Calculated properties

Q: What does r²SCAN, from the optical spectrum give for Sc4Pt3Al16 in P4/mmm?
A: The conduction-electron plasma energy is 3.14 eV.

Q: What does r²SCAN give for Ti₄AsN₃ in P6₃/mmc, No. 194?
A: The average volume per atom is 11.1 Å³ per atom.

Task: estimate the r²SCAN result for Li₈CaZn₄ in I4/mmm, No. 139.
Answer: ρ(300 K) for 8 nm × 8 nm wire (r2SCAN, SOC-corrected where applicable) 13.4 micro-ohm cm, Drude relaxation time at 300 K (r2SCAN, with any spin-orbit correction) 9.4 fs, phonon-limited resistivity at 77 K from the Ziman formula (r2SCAN, including any spin-orbit correction) 2.28 micro-ohm cm, plasma frequency ωp (r²SCAN, with any spin-orbit correction) 6.03 eV, temperature coefficient of the phonon-limited resistivity at 300 K (r2SCAN, with any spin-orbit correction) 0.370 % per K and resistivity along the most resistive direction divided by that along the least resistive (r²SCAN, any spin-orbit correction included) 2.84

Task: estimate the r²SCAN result for RbK2Ho(PO4)2 in P-3m1.
Answer: electronic part of the relative permittivity (εel) 2.63, lowest zone-center optical phonon frequency 30 cm-1 and wavenumber of the highest vibrational mode at the Brillouin zone center with TO–LO splitting 1200 cm-1

Q: What does r²SCAN give for Nb₂Te₂Se in C2/m, No. 12?
A: The intraband plasma energy at the r2SCAN level is 1.54 eV, the line resistivity at 8 nm linewidth and 300 K (square cross-section, r2SCAN) is 159.7 micro-ohm cm, the r2SCAN electron-phonon resistivity at 77 K in the Ziman approximation is 31.22 micro-ohm cm, the Drude scattering time τ at 300 K is 12.18 fs, the phonon-limited (1/ρ)(dρ/dT) at T = 300 K from r2SCAN is 0.353 % per K and the maximum-to-minimum directional resistivity ratio from the r²SCAN functional is 6.05.

Q: What does HSE06 with spin-orbit coupling give for Ge(TeO₃)₂ in P2₁/c, No. 14?
A: The calculated energy band gap is 5.32 eV.

Q: What does r²SCAN+rVV10 give for the (011) facet of Ba₂Bi₃ in Immm, No. 71?
A: The work function is 3.29 eV.

Task: estimate the r²SCAN+U result for the (100) facet of Li₂FeScSi₄O₁₂ in C2, No. 5.
Answer: specific surface energy 1.28 J/m²

Q: What does r²SCAN give for the (101) facet of ordered Sn₀.₂₅Ge₀.₇₅ in P4̄m2, No. 115?
A: The specific surface energy is 0.93 J/m².

Task: estimate the r²SCAN result for Mg₂ZnO₃ in P3̄m1, No. 164.
Answer: E_form -2.49 eV atom⁻¹

Task: estimate the r²SCAN's bands fitted to HSE06's (with spin-orbit coupling) result for AgMg2AlSe4 in I-42m.
Answer: energy gap Eg of the band structure used, at the HSE06+SOC level 2.90 eV

Q: What does r²SCAN give for VCoB₃ in Cmcm, No. 63?
A: The net spin moment is 0.00 Bohr magnetons per atom.

Q: What does r²SCAN give for scheelite-type ScVO4 in I41/a?
A: The frequency of the highest optical mode at q = 0 neglecting LO–TO splitting is 839 cm-1, the position of the strongest Raman peak between 700 and 1400 cm⁻¹ is 839 cm-1, the absolute Raman efficiency of the dominant line in the 700–1400 cm⁻¹ window is 918.3 10⁻⁹ per cm and steradian, the peak area of the strongest Raman mode in the 700–1400 cm⁻¹ region normalized to the area of the entire spectrum is 31 % and the combined scattering efficiency of all Raman peaks from 700 to 1400 cm⁻¹ (longitudinal optical phonons omitted) is 1131.0 10⁻⁹ per cm and steradian.
In experiments on it, the highest zone-centre phonon is 826.1 cm⁻¹ (powder, Raman).

Q: What does r²SCAN+DMFT at 600 K with no U on the anions give for Ti₅ON₄ in Immm, No. 71?
A: The DMFT optical spectral weight below 0.5 eV relative to band theory is 87 %, the DMFT-calculated visible light transmission (VLT) through a 10 nm metal layer is 60 %, the solar absorptance αs of a planar surface (DMFT) is 23.7 %, the α(5000 nm) from DMFT is 68.0 per μm, the reflectance at a wavelength of 5000 nm from dynamical mean-field theory is 97 % and the Eg from paramagnetic DMFT optics is 0.0 eV.

Task: estimate the r²SCAN result for Y6RuO12 in R-3 (remark: the magnetic order is undecided).
Answer: maximum magnetic moment on an individual atom 1.10 μ_B, magnetization 0.09 T and lowest energy among non-FM spin configurations, referenced to FM 1 meV per magnetic atom

Q: What does r²SCAN+rVV10 give for BaSrMgP₂ in Cmc2₁, No. 36?
A: The average volume per atom is 28.3 Å³ per atom.

Task: estimate the vdW-DF-cx result for NaLiTe in Pnma, No. 62.
Answer: average volume per atom 24.6 Å³ per atom
As measured, NaLiTe (Pnma) has a volume of 25.07 Å³/atom (diffraction).

Task: estimate the r²SCAN+rVV10 result for the (0001) surface of BiSb in R3m.
Answer: specific surface energy 0.37 J/m²

Q: What does r²SCAN, intrinsic part, bands filled at 300 K give for ordered Hf₀.₂Zr₀.₈C in R3̄m, No. 166?
A: The collinear spin Hall conductivity from r2SCAN with spins parallel to the spin current is 2 ħ/e S/cm and the spin-Hall conductivity (SHC) at the r²SCAN level is -322 ħ/e S/cm.

Q: What does r²SCAN, with independent particles give for RuAl₂ in I4/mmm, No. 139?
A: The film extinction coefficient at 365 nm is 2.76 and the optical constant n of the film at a wavelength of 365 nm is 4.14.

Q: What does r²SCAN+rVV10 give for HgSb₂ in P1, No. 1 (NM calculation)?
A: The average volume per atom is 31.7 Å³ per atom.

Q: What does Boltzmann equation in r²SCAN+U, with V's mass set to 31 give for orthorhombic CrVO₄ in Cmcm, No. 63 (temperature: 300, grain: 50, mass of: V, mass: 31.0) (remark: without scattering by spins)?
A: The average lattice thermal conductivity at 300 K (BTE, r2SCAN+U) with the atomic mass of one element changed is 29.35 W/m·K, the phonon thermal conductivity κph in the best heat-conducting direction at 300 K with the mass of one atomic species altered (Boltzmann transport, r2SCAN with a Hubbard U correction) is 30.88 W/m·K, the minimum over directions of the lattice thermal conductivity κl at 300 K from r2SCAN+U Boltzmann transport with mass substitution on one element is 27.07 W/m·K, the max/min anisotropy of κ_lat at 300 K from the r2SCAN+U phonon BTE with mass substitution on one element is 1.14, the average κL without isotope scattering at 300 K (r2SCAN+U BTE, one element's mass changed) is 29.57 W/m·K and the r²SCAN+U phonon BTE thermal conductivity in the a direction at 300 K with a modified mass for one atomic species is 30.12 W/m·K.

Task: estimate the r²SCAN result for the (013) facet of Co₂Ge in Pnma, No. 62.
Answer: work function 4.67 eV

Q: What does r²SCAN+rVV10 give for Rb₂SnO₂ in P1̄, No. 2?
A: The net spin moment is 0.00 Bohr magnetons per atom.